{"compound": "LiAlPI", "space_group": "R3m", "system": "(11-20) surface, 6.3 Å film", "method": "DFT-r2SCAN", "remark": "doubtful: the cells may differ in a second way, such as a distortion that only some of them made, so their differences needn't come from the stated change", "conduction band minimum below the vacuum level [eV]": 3.3}
{"compound": "L12 NiFe3", "space_group": "Pm-3m", "system": "(111) slab, 6.0 Å thick layer", "method": "DFT-PBEsol", "electronic density of states near the Fermi level (within about 0.2 eV) [states/eV per atom]": 1.160, "spin polarization near the Fermi level [%]": -52.02, "largest atomic spin magnetic moment [μB]": 2.659}
{"compound": "MgZnHgTe3", "space_group": "Imm2", "system": "(100) surface, 11.2 Å film", "method": "DFT-PBEsol", "ionization energy [eV]": 5.2}
{"compound": "NiAs-type CrSb", "space_group": "P6_3/mmc", "system": "(10-10) slab, 7.0 Å thick layer", "method": "DFT (LDA)", "electronic density of states near the Fermi level (within about 0.2 eV) [states/eV per atom]": 0.511, "largest atomic spin magnetic moment [μB]": 3.280}
{"compound": "rhombohedral AlNi", "space_group": "R-3m", "system": "(10-10) slab, 5.5 Å thick layer", "method": "DFT-r2SCAN", "work function Φ [eV]": 4.4, "measured": "AlNi (CsCl structure (B2), Pm-3m): work function 4.81 eV ((110) face, photoemission low-energy cutoff)"}
{"compound": "HfMoSi", "space_group": "Pnma", "system": "(010) surface, 6.9 Å film", "method": "DFT-PBEsol", "surface energy σ [J m-2]": 2.8}
{"compound": "Cd2Zn2S3Se", "space_group": "P3m1", "system": "P substituting for S (next to 3 Cd and 1 Zn), 8.33% P", "method": "DFT-PBEsol", "lattice parameter a [Å]": 3.980, "c-axis lattice parameter [Å]": 13.27, "average of the 4 shortest interatomic distances from the doping site [Å]": 2.423, "ΔV/V (per-atom volumes) [%]": -0.068}
{"compound": "tetragonal CuNiTi", "space_group": "I4mm", "system": "(110) slab, 6.6 Å thick layer", "method": "DFT-PBEsol", "electronic density of states near the Fermi level (within about 0.2 eV) [states/eV per atom]": 0.778}
{"compound": "orthorhombic ordered Si0.5Ge0.5", "space_group": "Pmma", "system": "(001) slab, 5.6-Å-thick slab passivated with hydrogen", "method": "PET-OMAD-S (machine-learned potential)", "γ (relative to bulk and molecular H2) [J m-2]": 0.579}
{"compound": "Ag4SeSO8", "space_group": "F222", "method": "SevenNet-l3i5 (machine-learned potential)", "atomic volume [Å³/atom]": 15}
{"compound": "trigonal ordered GaSe0.5S0.5", "space_group": "P3m1", "system": "neutral point defect Ga(Se) (site 2 of 2), 32-atom simulation cell, with respect to the elemental phases", "method": "r2SCAN+D3(BJ)", "remark": "doubtful: it includes the strain energy of another functional's geometry", "defect formation enthalpy ΔHf [eV]": 3.4}
{"compound": "HfNbO4", "space_group": "I-4m2", "method": "DFT-PBEsol", "atomic volume [Å³/atom]": 13}